With r2SCAN+rVV10, we obtain for C19H16N2OS in P1, triclinic an effective mass of electrons of 4.00 m_0.
With r2SCAN, we obtain for Ta3Rh in P4/mmm, tetragonal a CIE 1976 lightness of 82, an a* coordinate in CIELAB color space of -1, a CIELAB b* (+ yellow, − blue) of 7 and a C* of 7.
Calculations on Mn5FeCo6 in Cmmm, orthorhombic with r2SCAN yield a theoretical E_g of 0.0 eV.
Calculations on BaSe3 in C2/m, monoclinic with r2SCAN+rVV10 yield a mean atomic volume of 29 Å3/atom. In the lab, BaSe3 (P-421m) shows a volume of 28.15 Å³/atom (diffraction).
With r2SCAN, we obtain for CaLa2Rh9 in R-3m, rhombohedral a CIE 1976 lightness of 83, an a* coordinate in CIELAB color space of 1, a CIELAB b* (+ yellow, − blue) of 4 and a C* of 4.
Calculations on Nb5Mo4Co in P4/mmm, tetragonal with r2SCAN yield a magnetic moment on the cobalt atom of 1.66 Bohr magnetons.
With r2SCAN+rVV10, we obtain for BaCe4S8 in C2/m, monoclinic an average net Bader charge per Ba atom of 1.56 e, an average net Bader charge per Ce atom of 1.96 e and an average net Bader charge per S atom of -1.17 e.
Calculations on TlAgCo2Cl6 in C2/c, monoclinic with r2SCAN+U+rVV10 yield a formation energy from the elements of -1.0 eV per atom.
Calculations on Cs3RuOF5 in I4mm, tetragonal with r2SCAN yield a d_NN(Ru–O) of 1.77 Å, a d_NN(Ru–F) of 2.00 Å and a d_NN(Cs–F) of 2.78 Å.
Calculations on Nb2PdTe6 in C2/m, monoclinic with r2SCAN+rVV10 yield a resistivity–mean free path product along the worst axis of 290 ×10⁻¹⁶ Ω m².
With r2SCAN, we obtain for TiNiIrZn in F-43m, cubic a mean atomic volume of 13 Å3/atom.
With r2SCAN, we obtain for AgSnF5 in C2/c an Ag 4d electron count per atom (filled states) of 9.9, a silver 4d band centre (filled states only, valence band top at zero) of -0.63 eV, a Sn 5s electron count per atom (filled states) of 0.5, a tin 5s band centre (filled states only, valence band top at zero) of -8.27 eV, a Sn 5p electron count per atom (filled states) of 0.6 and a tin 5p band centre (filled states only, valence band top at zero) of -5.80 eV.
Calculations on C4H6Cl4Cu4N4 in P2_1/c, monoclinic with HSE06 yield a theoretical smallest direct gap of 1.32 eV and a bandgap calculated with spin–orbit coupling (SOC) of 1.24 eV.
Calculations on Rh3Zn2Sn in P-3m1, trigonal with r2SCAN yield an average atomic basin volume of rhodium from Bader analysis of 16.8 Å3, an average atomic basin volume of zinc from Bader analysis of 10.9 Å3 and an average atomic basin volume of tin from Bader analysis of 14.4 Å3.
Calculations on Ca2TiIr4Ge3 in P-4m2, tetragonal with r2SCAN yield a reflectance at a wavelength of 450 nm of 47 %, a reflectance at a wavelength of 550 nm of 44 %, a reflectance at a wavelength of 633 nm of 52 % and a reflectance at a wavelength of 650 nm of 52 %.
Calculations on Mg2CoAuN in P4/mmm, tetragonal with r2SCAN yield a bulk modulus B_0 of 118 GPa.